With PBEsol+SOC, we obtain for Zr₂Ta₃NbN₂ in P4mm, tetragonal (ε_biax = +1.6% in the (001) plane, all other strains zero) a DOS within ~0.2 eV of EF of 0.650 states/eV per atom.
With DFT-PBEsol, we obtain for MgGeS₂ in P4/mmm, tetragonal a heat of formation of -0.87 eV/atom.
Calculations on Li2BaSnO4 in I-42m with DFT-PBEsol yield a heat of formation of -2.12 eV/atom.
With rigid-ion Morse (force field), we obtain for Mg₆TiO₈ in Fm3̄m, cubic (+1% uniaxial strain parallel to [001]) an E_strain of 0.533 meV/atom and a uniaxial tensile stress (negative in compression) of 1.632 GPa.
Calculations on LaTiP₂ in R3̄m, rhombohedral with PBEsol+DMFT yield a calculated electronic band gap of 0.00 eV.
Calculations on LaFeSi₃ in I4mm, tetragonal with DFT-r2SCAN yield a DOS within ~0.2 eV of EF of 0.441 states/eV per atom.
With DFT-r2SCAN, we obtain for Cd4SSe2Te in I-42m (remark: without LO-TO splitting) a top zone-centre optical mode of 263 cm-1.
With DFT-PBEsol, we obtain for Cu2ZnSnS4 in I-4 (at 4 GPa) a volume per atom of 18.6 Å³ per atom. As measured, Cu2ZnSnS4 (I-4) at ambient pressure has a volume of 20.02 Å³/atom (293 K, diffraction).